{"compound": "Cu₂GaAlO₄(001) slab", "space_group": "Pnnm, No. 58", "system": "slab thickness = 4.4 Å", "method": "HSEsol", "calculated band gap Eg [eV]": 2.26, "measured": "bulk CuAl0.5Ga0.5O2 (alloy, R-3m): band gap = 2.84 eV (optical absorption)"}